We ran rev-vdW-DF2 on TlAuSe (P4/nmm, no. 129) and found that its volume is 24.6 Å³/atom.
When tantalum diarsenide (C2/m, no. 12) is calculated with WC, the volume is 17.8 Å³/atom.
We ran SevenNet-l3i5 (machine-learned potential) on Co2In3Ni2 (R3m) and found that its volume is 16.4 Å³/atom.
When Nb4RuCo4Ni (P4/mmm, no. 123) is calculated with DFT (PBEsol), the volume is 13.5 Å³/atom.
When 1T-titanium disulfide is calculated with rev-vdW-DF2, the volume is 18.7 Å³/atom. Experiment gives it a volume of 18.96 Å³/atom (diffraction).
We ran DFT (PBEsol) on CaZnSn4 (Immm) and found that its volume is 25.3 Å³/atom.
When ordered Bi2S0.5Se0.5Te2 (R3m, no. 160) is calculated with rev-vdW-DF2, the volume is 32.1 Å³/atom.
We ran r2SCAN meta-GGA on BaPd5 (F-43m, no. 216) and found that its volume is 18.9 Å³/atom.